{"compound": "monoclinic SrMgNiPdSi2", "space_group": "P2/c, no. 13", "system": "superlattice with a 2 + 2 repeat", "method": "GGA-PBEsol", "volume per atom [A^3/atom]": 18.1}
{"compound": "trigonal AgAuAl2S4", "space_group": "P3m1, no. 156", "system": "superlattice with a 1 + 1 repeat", "method": "r²SCAN", "volume per atom [A^3/atom]": 18.3}
{"compound": "tetragonal Cu2AuGaS4", "space_group": "I-42m, no. 121", "method": "GGA-PBEsol", "volume per atom [A^3/atom]": 18.7}
{"compound": "Mn4BC", "space_group": "P4/mcc", "system": "1 + 1 superlattice", "method": "PET-OMat-S (machine-learned potential)", "volume per atom [A^3/atom]": 8.7}
{"compound": "Pd2NiPtSi2", "space_group": "P21/m", "system": "4 + 4 superlattice", "method": "HSE", "volume per atom [A^3/atom]": 13.7}
{"compound": "rhombohedral HgBiAs", "space_group": "R3m, no. 160", "method": "PET-OMAD-S (machine-learned potential)", "volume per atom [A^3/atom]": 27.3}
{"compound": "orthorhombic Y2SnGe", "space_group": "Amm2, no. 38", "system": "superlattice with a 1 + 1 repeat", "method": "GGA-PBEsol", "volume per atom [A^3/atom]": 24.3}
{"compound": "monoclinic CoPdSi2", "space_group": "P21/m, no. 11", "system": "superlattice with a 1 + 1 repeat", "method": "r²SCAN", "volume per atom [A^3/atom]": 13.1}
{"compound": "A15 Nb3Pt", "space_group": "Pm-3n", "method": "PET-MAD-S 1.6 (machine-learned potential)", "volume per atom [A^3/atom]": 17.3, "observed": "volume 17.16 Å³/atom (diffraction)"}
{"compound": "orthorhombic CoRhIn4", "space_group": "Pmmm, no. 47", "system": "superlattice with a 1 + 1 repeat", "method": "GGA-PBEsol", "volume per atom [A^3/atom]": 19.9}
{"compound": "trigonal NbPtSe3Te", "space_group": "P3m1, no. 156", "method": "r2SCAN+D3(BJ)", "volume per atom [A^3/atom]": 23.3}
{"compound": "TaAlSi", "space_group": "Pmn21", "system": "2 + 2 superlattice", "method": "GGA-PBEsol", "volume per atom [A^3/atom]": 15.2}
{"compound": "triclinic Ni4AlGaSi2Ge4", "space_group": "P1, no. 1", "system": "superlattice with a 2 + 2 repeat", "method": "GGA-PBEsol", "volume per atom [A^3/atom]": 13.8}
{"compound": "hexagonal TaZn3", "space_group": "P-6m2, no. 187", "method": "r²SCAN", "volume per atom [A^3/atom]": 15.5}
{"compound": "cubic ZrMnCoPb", "space_group": "F-43m, no. 216", "method": "r2SCAN+rVV10", "remark": "not the ground state; doubtful: the cells may be in different spin or electronic states, so their differences needn't come from the stated change", "volume per atom [A^3/atom]": 17.0}
{"compound": "Ba2BiSbO6", "space_group": "C2/m", "system": "1 + 1 superlattice", "method": "SevenNet-0 (machine-learned potential)", "volume per atom [A^3/atom]": 16.2, "observed": "Ba2BiSbO6 (C2/m): volume 15.54 Å³/atom (diffraction)"}